Simulation summary

Q: What does DFT (PBEsol) give for the (0 0 1) face of anatase-type zirconia (13.5 Å thick film) (remark: doubtful: it includes the strain energy of another functional's geometry)?
A: The specific surface energy is 1.3 J m⁻².
Experiment gives ZrO2 (amorphous) a mean surface energy of 0.7 J/m² (surface enthalpy, derived from experimental data).

Q: What does DFT (PBE) give for Ga5P4As [Cm]?
A: The mean atomic volume is 21 Å³/atom.

Q: What does DFT-LDA give for a 2D form of iron niobium selenide (FeNbSe4) [Cm, #8] (layer number N = 1) (remark: doubtful: it includes the strain energy of another functional's geometry)?
A: The cleaving energy is 0.2 J m⁻².

Task: estimate the vdW-DF2 result for Cd_{Zn} in CZTS [I-4, #82] (1-in-4 replacement) (remark: doubtful: it includes the strain energy of another functional's geometry).
Answer: substitution energy 0.6 eV

Task: estimate the PBEsol+D3 result for a sheet of SiGe5P6.
Answer: mixing energy relative to isostructural GeP and SiP sheets 1.400 meV/atom

Task: estimate the SevenNet-l3i5 (machine-learned potential) result for the (11-20) face of potassium yttrium tetrafluoride [R-3m, #166] (6.0 Å thick film).
Answer: specific surface energy 0.4 J m⁻²

Q: What does r2SCAN+rVV10 give for 3R-MoSe2 [R3m]?
A: The computed band gap is 0.8 eV.
Experiment gives MoSe2 (R3m) an optical gap of 1.54 eV (nanostructure, 1 layer, photoluminescence).

Task: estimate the HSE06 hybrid DFT result for Bi1 Sb1 Sn1 Te4 [R3m, #160].
Answer: computed Eg^dir 0.495 eV

Task: estimate the SCAN result for a 2D form of 2H beta-gallium selenide (3L).
Answer: electron affinity (EA) 3.9 eV
Measurements on GaSe (phase not stated) find an electron affinity of 3.35 eV.

Q: What does PBE+D3(BJ) give for the (11-20) surface of Li2AlGa2As [P3m1] (8.5 Å film) (remark: doubtful: it includes the strain energy of another functional's geometry)?
A: The specific surface energy is 0.9 J m⁻².

Q: What does RPBE give for rutile ruthenium dioxide (remark: doubtful: it includes the strain energy of another functional's geometry)?
A: The E_form is -0.9 eV/atom.
When it is measured, the formation enthalpy is -72.8 kcal/mol, or -1.05 eV/atom (298 K).

Task: estimate the DFT (PBEsol) result for cubic BAs [F-43m].
Answer: computed Eg^dir 3.239 eV
As measured, it has a smallest direct gap of 4.12 eV (zinc blende, 300 K, spectroscopic ellipsometry).

Task: estimate the DFT (PBEsol) result for the (0 1 0) face of tantalum niobium phosphide (Ta2NbP3) [Amm2, #38] (8.2 Å thick film) (remark: doubtful: the cell's symmetry or starting geometry may have kept it from a lower structure).
Answer: mean nearest-neighbour distance 2.474 angstrom, height difference between the highest and lowest nuclei in the film 6.710 angstrom and minimum nearest-neighbour distance 2.437 angstrom

Task: estimate the rev-vdW-DF2 result for hafnium tin selenide (HfSnSe4) [P2/m, #10].
Answer: mean atomic volume 26 Å³/atom

Q: What does PET-OMat-S (machine-learned potential) give for neutral V_{Zr} (site 2 of 3) in hafnium zirconium nitride (HfZr2N3) [P2/m, #10] (vs. pure elements, 24 atoms/cell)?
A: The formation energy is 2.4 eV.

Task: estimate the r2SCAN meta-GGA result for indium gallium aluminum phosphide (InGaAlP3) [C2221, #20].
Answer: mean atomic volume 22 Å³/atom